r2SCAN+rVV10 run on Cr₃Al (space group #225) (remark: doubtful) finished: largest single-site spin moment (m_max) = 2.768 μB
TASK run on NiO (space group Fm-3m) (remark: not the ground state) finished: largest single-site spin moment (m_max) = 1.694 μB; vs experiment: ordered moment = 1.77 μB (rocksalt (cubic), antiferromagnetic, for Ni)
AM05 run on LiY2RuO6 (space group P21/c) (remark: not the ground state) finished: largest single-site spin moment (m_max) = 1.437 μB
DFT-r2SCAN run on Rb₂VF₄ (space group #139) finished: largest single-site spin moment (m_max) = 2.413 μB
DFT-r2SCAN run on LuDyO₄ (space group #8) finished: largest single-site spin moment (m_max) = 4.850 μB
B1WC run on CdCrF₆ (space group #148) finished: largest single-site spin moment (m_max) = 1.898 μB
PBE0 run on RbFeO6Cl (space group P312) finished: largest single-site spin moment (m_max) = 1.823 μB
PBEsol+U run on Ba₂SrMn₂O₈ (space group #166) finished: largest single-site spin moment (m_max) = 1.843 μB
CAM-B3LYP run on MnBeZn₂O₄ (space group #121), uniaxial strain ∥ [110]: -2.4%, transverse dimensions constant finished: largest single-site spin moment (m_max) = 4.228 μB, E(ε) − E(0) = 5.161 meV atom⁻¹, uniaxial tensile stress (negative in compression) = -6.517 GPa
DD-r2SCANH run on GdCuO₂ (space group #194), at 4.5 GPa finished: largest single-site spin moment (m_max) = 6.937 μB
DFT-HSE06 run on NiNb₂O₆ (nickel(II) niobate) (space group #12) finished: largest single-site spin moment (m_max) = 1.766 μB
PBEsol+U run on hexagonal gadolinium oxysulphide finished: largest single-site spin moment (m_max) = 6.851 μB; vs experiment: ordered moment = 6.78 μB (powder, for Gd, 1.8 K, magnetisation plateau above 12 T)
HISS run on Pb₂MnI₆ (space group #162) finished: largest single-site spin moment (m_max) = 4.753 μB
AM05+U run on NiZrF₆ (space group #225), (001) in-plane biaxial strain of -1.5% finished: largest single-site spin moment (m_max) = 1.851 μB
N12-SX run on NbMoSeTe₃ (space group #156), (0001) in-plane biaxial strain of +3% finished: largest single-site spin moment (m_max) = 0.391 μB
DFT-HSE06 run on Ca₂FeO₃ (space group #164) finished: largest single-site spin moment (m_max) = 3.655 μB
DFT-HSE06 run on La2FeAlO6 (space group I4/m), +3% biaxial strain in the (001) plane, other dimensions held (remark: not the ground state; doubtful: two programs disagree under PBEsol) finished: largest single-site spin moment (m_max) = 4.153 μB, E(ε) − E(0) = 24.80 meV atom⁻¹
DFT-PBEsol run on Co₇Cu (space group #225) finished: largest single-site spin moment (m_max) = 1.627 μB, VRH Poisson's ratio = 0.300, polycrystalline longitudinal elastic wave velocity vl = 6.389 km/s, transverse acoustic velocity vT in polycrystalline form = 3.417 km/s, Debye temperature from elastic wave velocities = 519.0 K
mTASK run on MnAl₂Te₄ (space group #121), +2.25% [001]/[110] shear strain finished: largest single-site spin moment (m_max) = 4.591 μB
DFT-r2SCAN run on BaFeSO6 (space group P312) finished: largest single-site spin moment (m_max) = 1.706 μB
LDA+U run on Cs₂PuCl₆ (cesium hexachloroplutonate(IV)) (space group #164), (112̄0) in-plane biaxial strain of +0.8% finished: largest single-site spin moment (m_max) = 4.002 μB
DFT (LDA) run on CsKFeGeTe₄ (space group #23) finished: largest single-site spin moment (m_max) = 2.978 μB
DFT-r2SCAN run on Na₂NiO₂ (space group #164) finished: largest single-site spin moment (m_max) = 1.369 μB
DFT-HSE06 run on NiCN₂ (nickel cyanamide) (space group #187) finished: largest single-site spin moment (m_max) = 1.583 μB